tetragonal SrHfO3, at p = 2.5 GPa | r²SCAN+rVV10 | theoretical smallest direct gap: 4.749 eV; vs experiment: SrHfO3 (Pnma): band gap = 6.1 eV (film, spectroscopic ellipsometry)
wurtzite AlSb, [1-100]–[0001] shear strain: +1.5% | PW91 | theoretical smallest direct gap: 0.996 eV; vs experiment: unstrained AlSb (phase not stated): smallest direct gap = 2.3 eV (0 K, at zone centre)